Simulation summary

Formula	Symmetry	System	Theory	Result	experiment
Ba2YbAl2O6	R-3m	-	r2SCAN meta-GGA	calculated E_gap 0.0 eV	-
cubic Pr2Sn2O7	Fd-3m	temperature: 300	Boltzmann equation in r2SCAN+rVV10	direction-averaged lattice thermal conductivity κL at room temperature from dispersion-corrected r2SCAN 6.7 W/m-K; worst-direction phonon thermal conductivity kph at room temperature (Boltzmann transport, r2SCAN) 6.66 W/m-K; κL,max/κL,min at room temperature (r2SCAN, BTE) 1.00; mean relative phonon linewidth at room temperature (BTE, r2SCAN) 2.50 %; relative coherence contribution to the lattice thermal conductivity at room temperature (BTE, r2SCAN) 6.00 %	-
Nb2ZnAl5	P4/mmm	-	r2SCAN meta-GGA	heat of formation -0.4 eV per atom	-
orthorhombic Ir4ZnGa2Ge3(102) surface	P21212	-	r2SCAN meta-GGA	surface formation energy 1.5 J m⁻²	-
MgAl2S4	Cmcm	-	r2SCAN meta-GGA	modulus of rigidity 15 GPa; modulus of elasticity 39 GPa	-
rhombohedral NaBeN	R3m	-	HSE06 hybrid DFT	calculated E_gap 1.3 eV	-
HfTi5N6	C2/m	-	r2SCAN meta-GGA	heat of formation -1.9 eV per atom	-
monoclinic Pt5SbSe3	Pc	-	r2SCAN meta-GGA	volume per atom 19 Å³/atom	-
rocksalt InTe	-	-	r2SCAN+rVV10	volumetric mass density 6.79 g/cm3; ΔE vs. competing phases 48 meV atom⁻¹; atomization energy per atom 2.97 eV per atom; DOS(EF) 0.45 per eV per atom	InTe (tetragonal, I4/mcm): density = 6.29 g/cm³
NaBiFeTaO6	R3	-	r2SCAN+U	lowest optical phonon frequency ω_opt(Γ) 98 cm-1	-
rhombohedral Cu3Rh4O8	R-3m	-	r2SCAN meta-GGA	volume per atom 12 Å³/atom	-
Nb6Bi	P4/nmm	-	linear response in PBEsol, with spin-orbit coupling	EPC constant λ calculated with SOC 1.03	-
orthorhombic Na2AuP	Cmcm	temperature: 600, bands: hse06, doping: 19	Boltzmann transport at a constant relaxation time (r2SCAN's bands fitted to HSE06's, with spin-orbit coupling)	thermopower at n = 10¹⁹ cm⁻³ and T = 600 K within the constant scattering time approximation -280 uV/K; electron conductivity effective mass at 600 K and a carrier concentration of 10¹⁹ cm⁻³ 0.21 m₀; Nv*K* for 10¹⁹ electrons/cm³ at T = 600 K 2.9; maximum n-type power factor at 600 K (τ = 10 fs) 17.2 μW/(cm K²); n-type PF_max (best axis, 600 K, τ = 10 fs) 41.0 μW/(cm K²); n-type power factor anisotropy at 600 K (best-axis peak over worst-axis value at the same doping) 11.6	-
orthorhombic Sc5As4Se	Immm	-	r2SCAN meta-GGA	modulus of rigidity 63 GPa; modulus of elasticity 154 GPa	-
orthorhombic Ti5Be2B8	Cmmm	-	r2SCAN meta-GGA	net magnetization 0.0 Bohr magnetons per atom	-
ZnBeSe2	P-4m2	temperature: 300	Boltzmann equation in PET-MAD, on a structure that the potential relaxed and DFT didn't	isotropic average of the lattice thermal conductivity κl at room temperature from MLP-based BTE calculations 25.66 W/m-K; BTE-calculated κ_latt in the direction of easiest heat flow at room temperature (ML interatomic potential) 28.33 W/m-K; smallest eigenvalue of κ_lat (ML potential, phonon BTE, T = 300 K) 20.32 W/m-K; lattice thermal conductivity anisotropy ratio κ_max/κ_min at room temperature (BTE, machine-learned potential) 1.39; mean phonon thermal conductivity κph at room temperature for isotopically pure material (Boltzmann transport, machine-learned force field) 28.59 W/m-K; mean relative phonon linewidth at room temperature (BTE, machine-learning potential) 0.52 %	-
orthorhombic Ca2NbO4	Pbam	-	r2SCAN meta-GGA	calculated E_gap 0.7 eV	-
scheelite-type RbOsO4	-	-	HSE06 hybrid DFT	calculated E_gap 1.8 eV	-
rhombohedral MgNiSc6O12	R-3	-	r2SCAN meta-GGA	heat of formation -3.3 eV per atom	-
tetragonal CuGaGe2P4	P-42m	-	r2SCAN+rVV10	volume per atom 19 Å³/atom	-
orthorhombic Rb3CuO2F2(012) surface	Pmma	-	r2SCAN+rVV10	surface formation energy 0.2 J m⁻²	-
cubic TiCrTc2	Fm-3m	-	r2SCAN meta-GGA	volumetric mass density 8.93 g/cm3; ΔE vs. competing phases 88 meV atom⁻¹; atomization energy per atom 5.40 eV per atom; DOS(EF) 0.43 per eV per atom	-
orthorhombic AgAlTeSe	I212121	-	DD-RSH-CAM with spin-orbit coupling	calculated E_gap 2.3 eV	-
rhombohedral Bi2S3	R-3m	-	HSE06+D3	calculated E_gap 1.1 eV	Bi2S3 (orthorhombic, Pnma): band gap = 1.3 eV
trigonal Ga3S4	P-3m1	spin-orbit: if heavy	r2SCAN meta-GGA	r2SCAN logarithmically averaged phonon energy ħω_log, with the spin-orbit coupling correction if any 12.0 meV; clean-limit London penetration depth (r2SCAN, with any spin-orbit correction) 121 nm; intrinsic coherence length ξ0 (r²SCAN, SOC-corrected where applicable) 27 nm; spread of the SC gap Δ(k) over the FS (r2SCAN, incl. any SOC correction) 35 %; λ⟨ω²⟩ (r2SCAN, with any SOC correction) 328 meV²	-
HfTi2B6	R-3m	spin-orbit: if heavy	the Boltzmann equation for a metal (on r2SCAN's electron-phonon coupling, with PBEsol's spin-orbit correction)	intrinsic (phonon-limited) resistivity ρe-ph at room temperature (r²SCAN plus SOC correction, if any) 6.88 μΩ-cm; ρph(300 K) along the best-conducting direction (r2SCAN, SOC-corrected where applicable) 6.42 μΩ-cm; maximum-to-minimum directional resistivity ratio from r2SCAN with any spin-orbit coupling correction 1.25; conduction-electron mean free path at room temperature calculated with r2SCAN plus any correction for spin-orbit interaction 36.9 nm; Drude relaxation time at room temperature (r2SCAN, with any spin-orbit correction) 48.1 fs; electrical resistivity of a square nanowire 8 nm wide at room temperature (r2SCAN, with any SOC correction) 30.2 μΩ-cm	-
trigonal CoNi2Be3(10-12) surface	P-3m1	no spin	r2SCAN meta-GGA	work function φ 5.0 eV	-
cubic BaHg3Ti4O12	Im-3	-	r2SCAN meta-GGA	calculated min. direct gap 2.00 eV	-
hexagonal InNbS2	P-6m2	-	r2SCAN meta-GGA	root mean square Fermi velocity 4.44 10⁵ m/s	-
tetragonal LaSi2	P42/mmc	-	r2SCAN meta-GGA	volumetric mass density 4.95 g/cm3; ΔE vs. competing phases 16 meV atom⁻¹; atomization energy per atom 5.11 eV per atom; DOS(EF) 0.48 per eV per atom	LaSi2 (I41/amd): density = 5.14 g/cm³ (X-ray)
trigonal SrCa3Al3Si5	P3m1	-	r2SCAN meta-GGA	net magnetization 0.0 Bohr magnetons per atom	-
TeSeO4	Pnma	-	HSE06, of the electrons alone, at long wavelengths	birefringence δ 0.388; refractive index n 1.959	-